First-principles data

TiFe in Pm-3m, (110) surface, 12.4 Å film / DFT (PBEsol) (remark: doubtful) / DOS within ~0.2 eV of E<sub>F</sub>: 0.709 states/eV per atom
tetragonal hafnium(IV) oxide / MACE-MPA-0+D3(BJ) (machine-learned potential) / volume per atom: 11.0 Å³ per atom; vs experimental value: HfO2 (P21/c): volume 11.53 Å³/atom (diffraction)
(11-20) NiAs-type chromium(II) telluride surface in P6<sub>3</sub>/mmc, 8.1 Å film / HSE06 hybrid DFT (remark: doubtful: this k-mesh is coarse for a metal) / vacuum work function: 4.42 eV
(11-20) ordered CdSe<sub>0.5</sub>Te<sub>0.5</sub> surface in P3m1, 4.5 Å film / HSE06@PBE / theoretical E<sub>g</sub>^dir: 2.863 eV